Compound; Symmetry; System; observed; Functional; Remark; Result
wurtzite GaP; P63mc; neutral H interstitial, 36-atom cell; -; PBE; -; maximum host-atom displacement 0.742 Å
ZnCd2S2Se; I-4m2, no. 119; (100) surface, film thickness 4.1 Å; -; HSE06@PBE; -; ionisation energy 6.29 eV
Ga4TeSeS2; Cm, no. 8; 2D sheet, 2-layer slab; -; HSE06@PBE; doubtful; CBM depth below vacuum 4.22 eV
GaSc4N5; R-3m, no. 166; germanium atom occupying a gallium lattice site, sublattice concentration 1/4; -; PBEsol; -; "a 3.132 Å; c 38.10 Å; mean dopant–neighbour distance over the 6 closest atoms 2.103 Å; change in average atomic volume -0.389 %"
PdNi3Co4Fe8; Pmm2, no. 25; -; -; optB88-vdW; -; net magnetic moment μ 1.76 μB/atom
Cu4NaS4; P-3m1, no. 164; -; -; PBE; -; volume 17.3 Å³ per atom
antifluorite SnMg2; -; (111) surface, film thickness 3.9 Å; -; PBEsol+D3(BJ); -; ionisation energy 3.72 eV
Ta2ZrC3; Pmmn, no. 59; -; -; PBE; -; average DOS within approximately ±0.4 eV of the Fermi level 0.295 states/eV per atom
chalcopyrite InLiTe2; -; (110) surface, film thickness 6.9 Å; -; PBE; -; surface energy σ 0.29 J/m²
Ti2GeO6; C2, no. 5; -; -; PBE; doubtful; directionally averaged hole effective mass (harmonic mean) 2.643 m_e
PbBr2; P-3m1, no. 164; 2D sheet, 1L nanosheet; bulk PbBr2 (Pnma): band gap 4.23 eV (from exciton spectrum); PBE; -; computed direct band gap 3.204 eV
FeB-type TiSi; -; (001) surface, film thickness 10.0 Å; -; PBEsol; doubtful: it includes the strain energy of another functional's geometry; surface energy σ 2.70 J/m²
PdSeS; Pca2_1, no. 29; -; PdSeS (PdS2 type): band gap 0.65 eV; rev-vdW-DF2; -; computed E_gap 0.00 eV
AlSc2N3; Cmc2_1, no. 36; (100) surface, film thickness 16.0 Å; -; PBEsol; -; "average nearest-neighbor distance ⟨dNN⟩ 1.965 Å; film thickness (nucleus to nucleus) 14.04 Å; shortest nearest-neighbor distance 1.884 Å"
MoNbZr2C4; P-1, no. 2; nitrogen atom occupying a carbon lattice site (next to 2 Mo, 1 Nb and 3 Zr), sublattice concentration 1/16; -; r2SCAN; doubtful: it includes the strain energy of another functional's geometry; energy of substitution -1.58 eV
Lu4SO5; C2, no. 5; -; -; PBEsol; -; static dielectric constant κ 18.0
CdZnF4; Cmmm; (100) surface, 13.9 Å film; -; RPBE; -; computed E_gap 2.75 eV
In2SeS; P3m1, no. 156; -; -; PET-MAD-S 1.6+D3(BJ) (machine-learned potential); -; volume 27.7 Å³ per atom
ZnCdO2; P-4m2; Al substituting for Cd, 1 in 8; -; PBEsol; -; energy of substitution -4.64 eV
AlSe; C2/m; sheet, 4 layers; -; r2SCAN+D3(BJ); -; CBM depth below vacuum 3.47 eV
rock-salt ZrN; Fm-3m, no. 225; -; volume 11.99 Å³/atom (diffraction); PBE; -; volume 12.1 Å³ per atom
3R-MoSSe; R3m; sheet, 3 layers; -; HSE06@PBE; -; computed direct band gap 1.219 eV
Ta5Ge3; Fmmm, no. 69; neutral missing tantalum atom (4-fold site), 32-site supercell, μ_Ta at the Ta-rich limit; -; PBEsol; -; E_f 1.65 eV
CdMgSeS; Cm, no. 8; -; -; LDA; -; E_form -0.94 eV/atom